DFT results

Cu2NiSn [Amm2, #38]; DFT-PBEsol; lattice constant a: 4.251 Å; b: 5.433 Å; unit cell dimension c: 9.212 Å; density: 9.505 g cm⁻³; nearest-neighbor distance averaged over all atoms: 2.565 Å; shortest Cu–neighbor distance in the first coordination shell: 2.510 Å
WS2 [P63/mmc]; PBE+D3(BJ); lattice constant a: 3.153 Å; unit cell dimension c: 12.13 Å; density: 7.888 g cm⁻³; nearest-neighbor distance averaged over all atoms: 2.408 Å; shortest S–neighbor distance in the first coordination shell: 2.408 Å; distance from sulfur to the furthest atom in its first coordination sphere: 2.408 Å; vs experiment: a = 3.154, c = 12.362 Å (tungstenite), density 7.5 g/cm³ (hexagonal, 298 K)
ZnSc2SiO6 [I4/m, #87]; DFT (LDA); lattice constant a: 5.118 Å; unit cell dimension c: 7.135 Å; density: 4.965 g cm⁻³; nearest-neighbor distance averaged over all atoms: 1.835 Å; shortest O–neighbor distance in the first coordination shell: 1.695 Å; distance from oxygen to the furthest atom in its first coordination sphere: 1.873 Å
Au3AgSn4 [R3, #146], biaxial ε∥ = -0.5%, (0001) plane; DFT-PBE; lattice constant a: 8.711 Å; unit cell dimension c: 8.351 Å; density: 10.65 g cm⁻³; nearest-neighbor distance averaged over all atoms: 2.890 Å; shortest Ag–neighbor distance in the first coordination shell: 2.984 Å; distance from silver to the furthest atom in its first coordination sphere: 3.203 Å
Pd5InAs [P4/mmm, #123], biaxial ε∥ = +1%, (001) plane; DFT-PBE; lattice constant a: 4.092 Å; unit cell dimension c: 7.013 Å; density: 10.21 g cm⁻³; nearest-neighbor distance averaged over all atoms: 2.628 Å; shortest As–neighbor distance in the first coordination shell: 2.528 Å; distance from arsenic to the furthest atom in its first coordination sphere: 2.528 Å; vs experiment: unstrained Pd5InAs (tetragonal, P4/mmm): a = 3.966, c = 6.931 Å
pre-perovskite PbTiO3 [I4/m], +3% biaxial strain in the (001) plane; DFT-PBE; lattice constant a: 13.06 Å; unit cell dimension c: 3.743 Å; density: 6.306 g cm⁻³; nearest-neighbor distance averaged over all atoms: 1.932 Å; shortest O–neighbor distance in the first coordination shell: 1.788 Å; distance from oxygen to the furthest atom in its first coordination sphere: 1.949 Å; vs experiment: unstrained PbTiO3 (macedonite, tetragonal perovskite, P4mm): density 7.82 g/cm³; unstrained PbTiO3 (I4/m): a = 12.385, c = 3.82 Å (293 K, diffraction)
LiCaAgAl [F-43m, #216]; DFT-PBEsol; lattice constant a: 6.757 Å; density: 3.916 g cm⁻³; nearest-neighbor distance averaged over all atoms: 2.926 Å; shortest Li–neighbor distance in the first coordination shell: 2.926 Å; distance from lithium to the furthest atom in its first coordination sphere: 2.926 Å
LuAgPF [R3m, #160], under 4 GPa; PBE+D3(BJ); lattice constant a: 4.065 Å; unit cell dimension c: 13.21 Å; density: 8.772 g cm⁻³; nearest-neighbor distance averaged over all atoms: 2.414 Å; shortest F–neighbor distance in the first coordination shell: 2.398 Å; distance from fluorine to the furthest atom in its first coordination sphere: 2.398 Å
HfZrSiGeO8 [I-4m2, #119], -1.5% uniaxial strain parallel to [110]; DFT-PBE; lattice constant a: 6.682 Å; unit cell dimension c: 6.174 Å; density: 6.007 g cm⁻³; nearest-neighbor distance averaged over all atoms: 1.772 Å; shortest O–neighbor distance in the first coordination shell: 1.648 Å; distance from oxygen to the furthest atom in its first coordination sphere: 1.752 Å
BiGaSe2Te [P3m1, #156], under 1.5 GPa; r²SCAN+D3(BJ); lattice constant a: 3.986 Å; unit cell dimension c: 28.35 Å; density: 7.206 g cm⁻³; nearest-neighbor distance averaged over all atoms: 2.785 Å; shortest Ga–neighbor distance in the first coordination shell: 2.571 Å; distance from gallium to the furthest atom in its first coordination sphere: 2.868 Å
PbGe5C2 [P3m1], at 1 GPa; rev-vdW-DF2; lattice constant a: 3.520 Å; unit cell dimension c: 27.81 Å; density: 6.616 g cm⁻³; nearest-neighbor distance averaged over all atoms: 2.198 Å; shortest C–neighbor distance in the first coordination shell: 1.974 Å; distance from carbon to the furthest atom in its first coordination sphere: 2.222 Å
beta-tridymite silica; DFT-PBEsol; lattice constant a: 5.259 Å; unit cell dimension c: 8.583 Å; density: 1.941 g cm⁻³; nearest-neighbor distance averaged over all atoms: 1.610 Å; shortest Si–neighbor distance in the first coordination shell: 1.610 Å; distance from silicon to the furthest atom in its first coordination sphere: 1.610 Å; vs experiment: a = 5.03, c = 8.22 Å (high tridymite, above 200 C), density 2.2 g/cm³ (high tridymite, high-temperature form)
Ga2S2Te [I41md, #109], biaxial ε∥ = +3.6%, (001) plane; DFT-PBEsol; lattice constant a: 7.311 Å; unit cell dimension c: 9.897 Å; density: 4.159 g cm⁻³; nearest-neighbor distance averaged over all atoms: 2.354 Å; shortest Ga–neighbor distance in the first coordination shell: 2.296 Å; distance from gallium to the furthest atom in its first coordination sphere: 2.588 Å
La2Sb [I4/mmm], -0.8% biaxial strain in the (001) plane; DFT-PBEsol; lattice constant a: 4.536 Å; unit cell dimension c: 18.10 Å; density: 7.127 g cm⁻³; nearest-neighbor distance averaged over all atoms: 3.269 Å; shortest Sb–neighbor distance in the first coordination shell: 3.299 Å; distance from antimony to the furthest atom in its first coordination sphere: 3.364 Å; vs experiment: unstrained La2Sb (I4/mmm): a = 4.626, c = 18.06 Å (powder, 298 K, X-ray diffraction), density 6.87 g/cm³ (298 K, X-ray density)
SnGe [Imm2, #44], -2% uniaxial strain parallel to [010]; DFT-r2SCAN; lattice constant a: 4.331 Å; b: 4.248 Å; unit cell dimension c: 18.61 Å; density: 5.569 g cm⁻³; nearest-neighbor distance averaged over all atoms: 2.606 Å; shortest Ge–neighbor distance in the first coordination shell: 2.542 Å
GaAlO3 [R-3, #148]; DFT-PBEsol; lattice constant a: 4.886 Å; unit cell dimension c: 13.26 Å; density: 5.258 g cm⁻³; nearest-neighbor distance averaged over all atoms: 1.884 Å; shortest O–neighbor distance in the first coordination shell: 1.876 Å; distance from oxygen to the furthest atom in its first coordination sphere: 2.102 Å